Crystal & Symmetry & System & Method & Result & expt. \\
\hline
monoclinic Sr$_8$Ni$_8$O$_{23}$ & Pm, no. 6 & - & r²SCAN+U & theoretical band gap 1.53 eV & - \\
monoclinic NbVSBr$_5$ & P2/m, no. 10 & - & the learned potential PET-OMATPES, at its own relaxed structure and not DFT's & MLFF-relaxed volume 27.44 A^3/atom; MLFF formation energy at the MLFF-optimized geometry -1.092 eV atom⁻¹; distance to the convex hull for the structure optimised solely with a machine-learnt potential 58 meV atom⁻¹ & - \\
orthorhombic Th$_2$Pt$_2$Sn & Cmmm, no. 65 & - & r2SCAN meta-GGA & mass per unit volume 13.20 g/cc; E$_{hull}$ (compound itself excluded from the hull) 69 meV atom⁻¹; cohesion energy 6.46 eV atom⁻¹; DOS at E$_F$ 0.61 per eV per atom & - \\
orthorhombic Rb$_2$CuBr$_2$Cl$_2$ & Cmce, no. 64 & - & constrained RPA (on PBEsol's bands without spin) & U_cRPA (frontier d bands) 1.9 eV; cRPA U/W ratio of the frontier d bands 3.70; ion-to-ion electron-transfer cost over the orbitals' spread due to hopping 4.64 & - \\
tetragonal PbF$_3$ & P4$_2$/mcm, no. 132 & - & HSE06 hybrid DFT & theoretical E$_g$^dir 3.21 eV & - \\
Pt2CdZn3 & Cmmm & - & r2SCAN meta-GGA & theoretical band gap 0.00 eV & - \\
tetragonal ZrGa & I4$_1$/amd, no. 141 & - & the RPA on formation and cohesion (on PBEsol's orbitals) & cohesive energy in the random-phase approximation 5.03 eV atom⁻¹ & - \\
BaFeO3 & R3m & - & r²SCAN+U & E$_{hull}$ (compound itself excluded from the hull) -49 meV atom⁻¹ & - \\
tetragonal NaLaTa$_2$O$_7$ & I-4m2, no. 119 & - & HSE06 hybrid DFT & theoretical band gap 3.85 eV & - \\
tetragonal BaTiO$_3$ & P4mm, no. 99 & - & r²SCAN, harmonic & r2SCAN frequency of the lowest optical mode at Γ (negative values denote imaginary frequencies) -130 cm^-1; largest vibrational wavenumber at the Brillouin-zone centre (r2SCAN, LO shift omitted) 550 cm^-1; lowest cell-doubling phonon frequency (r2SCAN, negative if imaginary) -110 cm^-1; softest unstable phonon frequency calculated with the r2SCAN functional (negative, or 0 if there is none) -130 cm^-1; ω$_{max}$ (r2SCAN) 779 cm^-1 & highest zone-centre phonon 515 cm⁻¹ (single crystal, Raman) \\
monoclinic Ag$_3$Fe(AsO$_4$)$_2$ & C2/m, no. 12 & - & r²SCAN+U & magnetic moment 0.00 μB per atom & - \\
PaIrIn & Pnma & no spin & r2SCAN meta-GGA & formation energy from the elements -0.67 eV atom⁻¹ & - \\